Calculated properties

Fe2Mn3Ni (space group C2/m), fixed Fe2Pd3Ni cell; rVV10; density of electronic states g(E) within roughly 0.2 eV on either side of the Fermi level 2.004 states/eV per atom; spin polarization near the Fermi level 5.37 %; largest atomic spin magnetic moment 2.524 μ_B
Pt3TeSe5 (space group P3m1); r²SCAN+D3(BJ); lattice parameter a 3.790 angstrom; unit cell dimension c 15.50 angstrom; theoretical density 9.545 g cm⁻³; average nearest-neighbor distance 2.543 angstrom
Ba2LaRuO6 (space group P-1), +1% (100) biaxial strain; hybrid DFT (HSE06) (remark: not the ground state); V/N 15.7 Å3/atom [observed: unstrained Ba2LaRuO6 (P-1): volume = 15.59 Å³/atom (diffraction)]
Hf2TiSe4Te2 (space group P3m1); HSE06+D3(BJ); V/N 24.1 Å3/atom